{"formula": "ZnSnO3 (zinc metastannate)", "sg": "#5", "xc": "HSE06 hybrid DFT", "calculated band gap [eV]": 2.18, "experiment": "ZnSnO3 (phase not stated): band gap = 3.5 eV (1e+20 carriers per cm³)"}
{"formula": "Ni3Pd2GeSi3(010) slab", "sg": "#38", "case": "slab thickness = 21.5 Å", "xc": "HSE06 hybrid DFT", "calculated band gap [eV]": 0.00}
{"formula": "LaSeCl(100) slab", "sg": "#62", "case": "slab thickness = 15.0 Å", "xc": "HSE06 hybrid DFT", "calculated band gap [eV]": 2.02}
{"formula": "Nb6CuPb", "sg": "Pm-3", "xc": "HSEsol", "calculated band gap [eV]": 0.00}
{"formula": "Sr2SiO4 (strontium orthosilicate)", "sg": "#70", "case": "(001) surface, slab thickness = 9.7 Å", "xc": "HSE06 hybrid DFT", "calculated band gap [eV]": 4.88}
{"formula": "In2La6Sb(10-10) slab", "sg": "#189", "case": "slab thickness = 7.5 Å", "xc": "r2SCAN meta-GGA", "calculated band gap [eV]": 0.00}
{"formula": "AlNiRuNb(110) slab", "sg": "#216", "case": "slab thickness = 8.6 Å", "xc": "HSE06 hybrid DFT", "calculated band gap [eV]": 0.00}
{"formula": "ordered GeSe0.5Te0.5", "sg": "#11", "case": "freestanding sheet, thickness of 2 layers", "xc": "optPBE-vdW", "remark": "doubtful: the cells may differ in a second way, such as a distortion that only some of them made, so their differences needn't come from the stated change", "calculated band gap [eV]": 0.45}
{"formula": "PdSeO3", "sg": "C2/m", "xc": "HSE06 hybrid DFT", "calculated band gap [eV]": 2.50, "experiment": "PdSeO3 (P21/m): optical gap = 2.71 eV (nanostructure, 2 layers, UV-vis absorption)"}
{"formula": "Au5Pd4", "case": "film, in (100) orientation,, ~8 Å thick ({110} of the parent cubic lattice)", "xc": "WC", "calculated band gap [eV]": 0.00}
{"formula": "CoV11(001) slab", "sg": "#71", "case": "slab thickness = 18.4 Å", "xc": "r2SCAN meta-GGA", "calculated band gap [eV]": 0.00}
{"formula": "GaAu2Sb(110) slab", "sg": "#122", "case": "slab thickness = 11.2 Å", "xc": "optB86b-vdW", "calculated band gap [eV]": 0.00}
{"formula": "ordered Ba2Si0.5Ge0.5(11-20) slab", "sg": "#166", "case": "slab thickness = 11.1 Å", "xc": "GW (G0W0 from r²SCAN)", "calculated band gap [eV]": 0.45}
{"formula": "RbAuBr4 (rubidium tetrabromoaurate)", "sg": "#14", "case": "(001) surface, slab thickness = 4.4 Å", "xc": "sX-LDA", "calculated band gap [eV]": 2.01}
{"formula": "Cu2IrMg4(0001) slab", "sg": "#166", "case": "slab thickness = 14.1 Å", "xc": "HSE06 hybrid DFT", "calculated band gap [eV]": 0.00}
{"formula": "Al2Cu4Sr3(110) slab", "sg": "#12", "case": "slab thickness = 16.0 Å", "xc": "DFT (PBEsol)", "calculated band gap [eV]": 0.00}
{"formula": "Hf2MoRu", "sg": "P4/mmm", "case": "(110) surface, 11.4 Å film", "xc": "HSEsol", "calculated band gap [eV]": 0.00}
{"formula": "Nb6FeAs2", "sg": "P-62m", "case": "(10-10) surface, 12.2 Å film", "xc": "DFT (PBEsol)", "calculated band gap [eV]": 0.00}
{"formula": "CaCu4Zn4", "sg": "I4/m", "case": "(101) surface, 15.1 Å film", "xc": "r2SCAN meta-GGA", "calculated band gap [eV]": 0.00}
{"formula": "Sn7Ti10", "sg": "#162", "xc": "r2SCAN meta-GGA", "calculated band gap [eV]": 0.00}
{"formula": "PtRb2As2(100) slab", "sg": "#63", "case": "slab thickness = 13.2 Å", "xc": "HISS", "calculated band gap [eV]": 1.04}
{"formula": "AgLi2NaI4(100) slab", "sg": "#121", "case": "slab thickness = 6.6 Å", "xc": "r2SCAN meta-GGA", "calculated band gap [eV]": 3.16}
{"formula": "AgMgSr2(110) slab", "sg": "#123", "case": "slab thickness = 5.5 Å", "xc": "HSE06 hybrid DFT", "calculated band gap [eV]": 0.00}
{"formula": "Al2Cu2STe3", "sg": "#5", "xc": "r2SCAN meta-GGA", "calculated band gap [eV]": 1.45}